## monoclinic InSb2S4Cl in C2/m
r2SCAN+D3(BJ) results
lattice parameter a: 19.88 angstrom
cell length b: 3.845 angstrom
lattice parameter c: 11.51 angstrom
mass per unit volume: 4.475 g/cm³
mean nearest-neighbour distance: 2.535 angstrom
lattice parameter β (conventional cell): 118.3 °
observed: a = 19.877, b = 3.852, c = 11.484 Å (293 K, X-ray diffraction, on the paper's own axes)

## orthorhombic TlGaSeTe in Fmmm
PBEsol results
lattice parameter a: 6.605 angstrom
cell length b: 11.40 angstrom
lattice parameter c: 11.73 angstrom
mass per unit volume: 7.224 g/cm³
mean nearest-neighbour distance: 2.711 angstrom
average distance d_avg from Tl to the 10 nearest atoms: 3.433 angstrom

## rhombohedral InAl2GaO6 in R3, substitutional Mg impurity at the In site (Mg_In), 1 out of 4
PBE results
substitution energy: -0.80 eV

## orthorhombic TiIrSi2 in Pmc21
PBE results
ΔHf: -0.51 eV/atom

## trigonal AuCu2Bi3 in P-3m1
PBEsol results
lattice parameter a: 4.434 angstrom
lattice parameter c: 15.64 angstrom

## monoclinic Ga4Al4N2As5P in Cm
RPBE results
remark: doubtful
hole effective mass (harmonic mean over directions): 0.469 m_0

## orthorhombic PtNiSi2 in Pmn21, (100) face, slab thickness = 10.6 Å
PBEsol results
remark: doubtful: it includes the strain energy of another functional's geometry
surface energy γ: 1.84 J m⁻²

## cubic Rh in Fm-3m, neutral He interstitial (He_i), periodic cell with 27 atoms
PBEsol results
electronic density of states near the Fermi level (within about 0.4 eV): 1.348 states/eV per atom

## orthorhombic BeHgZn2Se2Te2 in Pmm2
PBEsol results
electron band mass: 0.07 m_0

## CuAu-ordered Ga2PAs
PBE results
volume per atom: 22.2 Å³ per atom

## δ-TiN, (001) face, slab thickness = 4.2 Å
LDA (VWN) results
electronic density of states near the Fermi level (within about 0.2 eV): 0.566 states/eV per atom

## monoclinic Mg2ClBr3 in P2/m, two-dimensional crystal, layer count 2
PBE+D3(BJ) results
E_vac − E_CBM: 2.54 eV

## 4H-GeC in P63mc, substitutional Al impurity at the Ge site (Al_Ge) (site 2 of 2), doped at 1 in 16, biaxially strained by -2% in the (0001) plane
PBEsol results
lattice parameter a: 3.157 angstrom
lattice parameter c: 10.70 angstrom
average distance from the dopant site to its 4 nearest neighbors: 1.972 angstrom
change in average atomic volume: 0.332 %

## monoclinic HfZrO4 in Pc
PBE results
lattice parameter a: 5.076 angstrom
cell length b: 5.294 angstrom
lattice parameter c: 5.105 angstrom
mass per unit volume: 8.080 g/cm³
mean nearest-neighbour distance: 2.071 angstrom
lattice parameter β (conventional cell): 90.40 °

## trigonal CaMg2Sb2 in P-3m1, (10-11) face, slab thickness = 17.7 Å
rSCAN results
calculated minimum direct band gap: 1.272 eV

## tetragonal Ta2Si in I4/mcm, substitutional As impurity at the Si site (As_Si), 1 out of 8
PBE results
electronic density of states near the Fermi level (within about 0.4 eV): 0.588 states/eV per atom

## Y2TaNbO8 in C2, neutral H interstitial, 24-atom cell, from the pure elements
SCAN results
remark: doubtful: it includes the strain energy of another functional's geometry
energy of formation: 1.51 eV

## 3C-SiC, (110) face, 15.4 Å layer with hydrogen surface passivation
PBEsol+D3 results
E_vac − E_CBM: 3.51 eV

## MgCd5O6 in P3m1
MACE-MPA-0 (machine-learned potential) results
volume per atom: 16.3 Å³ per atom

## TiNbCN in R3m, Mn substituting for Ti, 1 in 7
PBE results
electronic density of states near the Fermi level (within about 0.4 eV): 0.406 states/eV per atom
spin polarisation of the electronic states near the Fermi level: 5.40 %
total spin moment ms of the cell: 1.75 μ_B
maximum local spin moment: 1.778 μ_B

## monoclinic MoSeTe in Cm, two-dimensional crystal, layer count 3
r2SCAN+rVV10 results
remark: doubtful
valence band maximum below the vacuum level: 4.39 eV

## α-cristobalite GeO2 in P41212
PBE results
lattice parameter a: 5.094 angstrom
lattice parameter c: 7.298 angstrom
mass per unit volume: 3.670 g/cm³
mean nearest-neighbour distance: 1.766 angstrom
minimum atomic pair distance r_min: 1.766 angstrom
observed: a = 4.99, c = 7.06 Å (α-cristobalite type); GeO2 (amorphous, glass): density = 3.65 g/cm³

## trigonal BaZrP2O8 in P-3m1, substitutional Ge impurity at the P site (Ge_P), 1 out of 6
PBEsol results
substitution energy: 5.27 eV

## hexagonal BaSi2 in P6/mmm, (11-20) face, slab thickness = 12.3 Å
PBEsol results
work function Φ: 3.09 eV

## monoclinic W2MoSi6 in C2/m, substitutional Bi impurity at the Si site (Bi_Si) (next to 2 Mo, 5 Si and 3 W), 1 out of 30
SevenNet-l3i5 (machine-learned potential) results
substitution energy: 4.03 eV

## GaAl4Sb5 in Imm2, (100) surface, 4.4 Å film
vdW-DF2 results
valence band maximum below the vacuum level: 5.04 eV

## SnSiGe2 in P3m1
PBEsol results
electronic density of states near the Fermi level (within about 0.4 eV): 0.088 states/eV per atom

## orthorhombic Nb2AsP in Imm2, (010) face, slab thickness = 5.1 Å
PET-OMat-S (machine-learned potential) results
surface energy γ: 2.36 J m⁻²

## rhombohedral SnGeSSe in R3m, (11-20) face, slab thickness = 4.0 Å
HSE06@PBE results
E_vac − E_CBM: 3.55 eV

## rock-salt LuS in Fm-3m, (001) surface, 8.0 Å film
PBE results
electronic density of states near the Fermi level (within about 0.2 eV): 0.299 states/eV per atom

## monoclinic Mg5Se2Te3 in C2/m, substitutional Mn impurity at the Mg site (Mn_Mg) (site 3 of 3), 1 out of 15
LDA results
total spin moment ms of the cell: 5 μ_B
maximum local spin moment: 4.138 μ_B

## delta′-Ti2N, (001) face, slab thickness = 4.4 Å
rev-vdW-DF2 results
work function Φ: 3.51 eV